Simulation summary

When Mg₃Al₂Si₃O₁₂ (Ia3̄d) is calculated with PBE+D3, the unit-cell edge length a is 11.481 Å. Measurements on it find a = 11.454 Å (garnet, synthetic, anhydrous).
We ran vdW-DF-cx on Ti₃GeC₂ MAX phase and found that its unit-cell edge length a is 3.073 Å and its c lattice constant is 17.713 Å. Measurements on it find a = 3.077, c = 17.76 Å (Ti3SiC2 type).
When langbeinite-type Tl₂Cd₂(SO₄)₃ is calculated with BEEF-vdW, the unit-cell edge length a is 10.659 Å. As measured, it has a = 10.385 Å (langbeinite).
We ran r2SCAN+D3 on NbMn₂ Laves phase and found that its unit-cell edge length a is 4.992 Å and its c lattice constant is 7.999 Å. Measurements on it find a = 4.87, c = 7.96 Å (MgZn2 type (C14)).
We ran MS2 on CdMoTeO6 (P-421m) and found that its unit-cell edge length a is 5.271 Å and its c lattice constant is 9.125 Å. When it is measured, a = 5.284, c = 9.059 Å (diffraction).
We ran optB86b-vdW on spinel CdCr₂S₄ (Fd3̄m) and found that its unit-cell edge length a is 10.240 Å. Experimentally, it has a = 10.19 Å (spinel).
When CsNO₃-II is calculated with rVV10, the unit-cell edge length a is 10.798 Å and the c lattice constant is 7.649 Å. As measured, CsNO3 (P31) has a = 10.95, c = 7.716 Å (II (trigonal), 298 K).
We ran PBE0 on Na2SO3 (P-3) and found that its unit-cell edge length a is 5.470 Å and its c lattice constant is 6.141 Å. Measurements on it find a = 5.451, c = 6.152 Å (hexagonal).
When orthorhombic YFeO3 (Pnma) is calculated with revPBE+D3, the unit-cell edge length a is 5.631 Å, the lattice constant b is 7.604 Å and the c lattice constant is 5.260 Å. As measured, it has a = 5.576, b = 7.6, c = 5.28 Å (powder XRD, on the paper's own axes).
When FeBr₂ (P3̄m1) is calculated with RPBE (remark: it relaxed far from the starting structure), the unit-cell edge length a is 3.817 Å and the c lattice constant is 7.879 Å. Experiment gives FeBr2 (P-3m1) a = 3.74 Å (CdI2 type).
We ran optB86b-vdW on orthorhombic Bi₂WO₆ (Pca2₁) and found that its unit-cell edge length a is 5.462 Å, its lattice constant b is 16.521 Å and its c lattice constant is 5.453 Å. In the lab, it shows a = 5.441, b = 16.44, c = 5.47 Å (298 K, powder XRD, on the paper's own axes).
When D024 TiPd₃ is calculated with AM05, the unit-cell edge length a is 5.463 Å and the c lattice constant is 8.923 Å. When it is measured, a = 5.489, c = 8.964 Å.